First-principles data

GaSb (gallium antimonide), film, in (101̄0) orientation,, about 11 Å thick, with As for the outermost Sb by PBE → ionization potential 4.77 eV
rhombohedral InGaPAs in R3m, (112̄0)-oriented surface, 4.1 Å film by PBE → ionization potential 5.33 eV
wurtzite CdTe in P63mc, (10-10) surface, 12.1 Å film by PBE+D3 → electron affinity 4.07 eV [lab value: CdTe (zinc blende, F-43m): electron affinity = 4.3 eV]
theta-aluminum oxide, (100)-oriented surface, 17.4 Å film by PBE → electron affinity 2.57 eV [lab value: Al2O3 (amorphous): electron affinity = 3 eV]
monoclinic Sb₂S₃ (antimony sulfide) in C2/m, isolated sheet, 2 layers by PBE+D3(BJ) → electron affinity 4.79 eV
trigonal LaLuO₃ (lanthanum lutetium oxide) in P3m1, (112̄0)-oriented surface, 5.6 Å film by PBE+D3 → ionization potential 3.90 eV
rutile vanadium dioxide by PBE → density of states within about 0.2 eV of the Fermi level 0.500 states/eV per atom, spin polarisation near the Fermi level 99.60 %, largest spin moment on one atom 0.852 μB
2H-tin disulfide in P3̄m1 by PBE+D3(BJ) → volume 22.6 Å³ per atom
orthorhombic TaGe₂ (tantalum digermanide) in Fddd, (001)-oriented surface, 11.1 Å film by PBEsol → work function 4.50 eV
CsI3 in Pnma by PBEsol → calculated widest gap near the Fermi level 1.843 eV, calculated gap between filled and empty levels 1.843 eV [lab value: band gap = 1.79 eV (single crystal)]
orthorhombic Ni₃AgCu₂Sn₂ in Cmmm, neutral tin vacancy (site 1 of 2), 32-atom cell, from the pure elements by PET-OMAD-S (machine-learned potential) → defect formation energy 2.00 eV
hexagonal BP (boron phosphide) in P6̄m2, isolated sheet, 2 layers by optB86b-vdW → cleavage energy 0.41 J/m²
ScIn3N4 in Pm-3m by r2SCAN → bulk modulus 192 GPa
R8 germanium, (112̄0)-oriented surface, 7.5 Å film, hydrogen-capped by PBE → surface energy relative to the bulk and H2 molecules 0.465 J/m²
LaY3O6 in P3m1, Zr substituting for Y (site 1 of 3), 1 in 12 by HSE06 → calculated widest gap near the Fermi level 5.108 eV, calculated gap between filled and empty levels 0.000 eV, largest spin moment on one atom 0.149 μB
CrPtTe2 in P-3m1, (10-10) surface, 10.9 Å film by PBE (remark: doubtful: the cells may differ in a second way, such as a distortion that only some of them made, so their differences needn't come from the stated change) → net moment 0.90 μB per atom
orthorhombic AuGa in Pnma, (100)-oriented surface, 12.4 Å film by PBE → work function 4.42 eV
tetragonal NbAs (niobium arsenide) in I4₁md, (100)-oriented surface, 6.9 Å film by HSE06 (remark: doubtful: the step to a band edge, which was taken from another method's bands, may not hold here) → work function 4.69 eV
AuS (gold monosulfide), film, in (101̄0) orientation,, about 10 Å thick, with Te for the outermost S by r2SCAN → work function 5.20 eV
monoclinic Ge₃Si₃P₄As₂ in Cm, isolated sheet, 2 layers by HSE06@PBE (remark: doubtful) → electron affinity 3.62 eV
hexagonal InAu₂Bi in P6̄m2, aluminum substituting for indium, 1 in 8 by r2SCAN (remark: doubtful) → density of states within about 0.4 eV of the Fermi level 0.339 states/eV per atom
cubic perovskite potassium zinc fluoride by SCAN (remark: doubtful) → hole mass (harmonic mean over directions) 1.108 m_e
tetragonal KSnO₃ in P4mm, lead substituting for tin, 25% Pb by r²SCAN+D3(BJ) (remark: doubtful) → density of states within about 0.4 eV of the Fermi level 0.738 states/eV per atom
tetragonal palladium(II) fluoride, (100)-oriented surface, 7.2 Å film by PBEsol → mean distance to the nearest neighbour 2.097 Å, distance between the film's outermost nuclei 6.699 Å, shortest distance between two atoms 2.077 Å
orthorhombic CsLaSi₄ in C222₁, potassium substituting for cesium, 25% K by r2SCAN → density of states within about 0.4 eV of the Fermi level 0.207 states/eV per atom
Pb5Se4Te in R-3m, (11-20) surface, 8.7 Å film by PBEsol → mean distance to the nearest neighbour 2.876 Å, distance between the film's outermost nuclei 7.011 Å, shortest distance between two atoms 2.850 Å
rhombohedral CoNiSi₄ in R3̄m by LDA → density of states within about 0.2 eV of the Fermi level 0.181 states/eV per atom
rhombohedral InBP₂ in R3m, neutral boron-on-phosphorus antisite (4-fold site), 28-atom cell, from the pure elements by r2SCAN → defect formation energy 1.30 eV
monoclinic PbSn₂O₃ in P2₁/m by LDA → calculated band gap 0.58 eV
InGaS3 in Cc, (010) surface, 13.3 Å film by PBE (remark: doubtful: it includes the strain energy of another functional's geometry) → surface energy 0.42 J/m²
trigonal GaAlNAs in P3m1 by PBE (remark: doubtful) → density of states within about 0.4 eV of the Fermi level 0.091 states/eV per atom
trigonal BeGeAs₂ in P3m1, (112̄0)-oriented surface, 5.7 Å film by PBEsol → work function 5.33 eV